Simulation summary

| compound | symmetry | experimental value | theory | result |
|---|---|---|---|---|
| corundum-type Ti₂O₃ | - | volume 10.44 Å³/atom (diffraction) | HSE | V/N 10 Å³ per atom |
| TaO₂F | Pmma | TaO2F (Pm-3m): optical gap 4.1 eV (powder, diffuse reflectance) | r²SCAN | calculated direct band gap 3.27 eV |
| Cs3PtI | R-3 | - | GGA-PBE | calculated direct band gap 1.47 eV |
| K₂PdC₂ | P6₃/mmc | - | r²SCAN | heat of formation 0.0 eV/atom |